Calculated properties

Q: What does QSGW with the vertex give for Ba2BiInSe5 (space group Cmc2_1) (lattice parameters and atomic positions from r2SCAN+rVV10)?
A: The theoretical band-gap energy is 2.23 eV.
In experiments on it, the optical gap is 1.4 eV (powder, 298 K, diffuse reflectance).

Task: estimate the HISS result for inverse spinel CoGa2O4 (space group Imma) (r2SCAN+U relaxed structure).
Answer: theoretical lowest direct bandgap 3.82 eV

Task: estimate the r2SCAN-L result for TlAgTe2 (space group I-4m2).
Answer: cell parameter a 3.627 Å and unit-cell parameter c 18.706 Å
Experiment gives it a = 3.92, c = 15.22 Å (298 K).

Q: What does DFT (LDA) give for xenotime HoPO4?
A: The mean atomic volume is 11.3 A^3/atom.
Experiment gives it a volume of 11.86 Å³/atom (diffraction).